Crystal & Space group & System & Theory & Result & measured \\
\hline
Ni$_{2}$Ta & I4/mmm, no. 139 & tantalum-site titanium, 11.1% Ti & PBEsol & density of states within about 0.4 eV of the Fermi energy 0.486 states/eV per atom & - \\
GaIn$_{2}$AsSb$_{2}$ (010) & Imm2, no. 44 & 6.7 Å film & PBE & vacuum work function 4.59 eV & - \\
Ni$_{6}$GeSi & P4/mmm, no. 123 & - & PBE & unit-cell edge length a 3.543 Å; c lattice constant 7.085 Å; ρ 8.454 g/cm³; average distance from each atom to its closest neighbor 2.479 Å; mean interatomic distance between silicon and its 12 nearest neighbouring atoms 2.482 Å & - \\
Ga$_{3}$AsN$_{2}$ & Cmc2$_{1}$, no. 36 & - & r2SCAN & computed band gap E$_{g}$ 1.77 eV & - \\
Ru$_{6}$ThLaB$_{4}$ & P6/mmm, no. 191 & - & PBEsol & heat of formation -0.47 eV per atom & - \\
NbTaP$_{2}$ (010) & Pmm2, no. 25 & 5.0 Å film & r2SCAN & computed band gap E$_{g}$ 0.00 eV & - \\
AlGa$_{2}$As$_{2}$Sb (100) & Imm2, no. 44 & 6.3 Å film & PBE & ionization potential 4.82 eV & - \\
AgCaAs & P$\bar{6}$2m, no. 189 & - & PBE & cell volume per atom 21.8 Å^3/atom & volume = 21.32 Å³/atom (diffraction) \\
SnHfS$_{4}$ & Imma, no. 74 & - & r2SCAN & harmonic average of the effective mass of holes over crystal directions 0.738 m_0 & - \\
AlInN$_{2}$ & P3m1, no. 156 & neutral nitrogen vacancy (next to 1 Al and 3 In), 36-atom cell & PBE & computed largest eigenvalue gap in the neighborhood of the Fermi level 1.811 eV; computed gap between the highest occupied and lowest unoccupied levels 0.000 eV & Al0.5In0.5N (alloy, wurtzite, P63mc): optical gap = 2.56 eV (film, sputtered on sapphire, degenerate n-type 10^20-10^21 cm-3, Burstein-Moss shifted) \\
Al$_{6}$TaTi (010) & C2/m, no. 12 & 9.5 Å film & PBEsol & average distance from each atom to its closest neighbor 2.690 Å; slab thickness between the outermost nuclei 7.758 Å; shortest nearest-neighbor distance 2.648 Å & - \\
wurtzite MgSe & P6$_{3}$mc, no. 186 & - & PBEsol+D3 & computed E$_{g}$^dir 2.531 eV & MgSe (zincblende, F-43m): band gap = 4.0 eV \\